First-principles data

MgZn$_{3}$Hg$_{2}$S$_{5}$Se (Cm) by r2SCAN → calculated density 5.283 g/cm3, average nearest-neighbor distance 2.406 Å, a 17.57 Å, lattice constant b 3.969 Å, c-axis length 7.981 Å, β angle of the conventional unit cell 103.4 °
CaMg$_{5}$As$_{4}$ (P$\bar{3}$m1) by HSE12 → atomic volume 22 Å^3/atom
Pb2SeTe (Pmm2), +1.6% uniaxial strain along [010] by PET-MAD-S 1.6 (machine-learned potential) (remark: without LO-TO splitting) → highest optical phonon frequency at Γ 88 cm^-1
MgLa$_{2}$FeO$_{6}$ (R$\bar{3}$) by r2SCAN (remark: doubtful) → formation energy per atom -2.9 eV atom⁻¹
ZnInGaTe$_{2}$Se$_{2}$ (C2) by PBEsol → atomic volume 28 Å^3/atom
Ti$_{2}$ZnGa (P4/mmm) by PET-MAD-S 1.6 (machine-learned potential) → formation energy per atom -0.4 eV atom⁻¹
Mg2TiRh4In (P4/mmm) by PBEsol (remark: without LO-TO splitting) → highest optical phonon frequency at Γ 339 cm^-1
rutile SnO$_{2}$ (P4$_{2}$/mnm), (100)-plane biaxial strain: +1.5% by PET-OMat-S+D3(BJ) (machine-learned potential) → atomic volume 13 Å^3/atom [expt.: unstrained SnO2 (P42/mnm): volume 11.92 Å³/atom (diffraction)]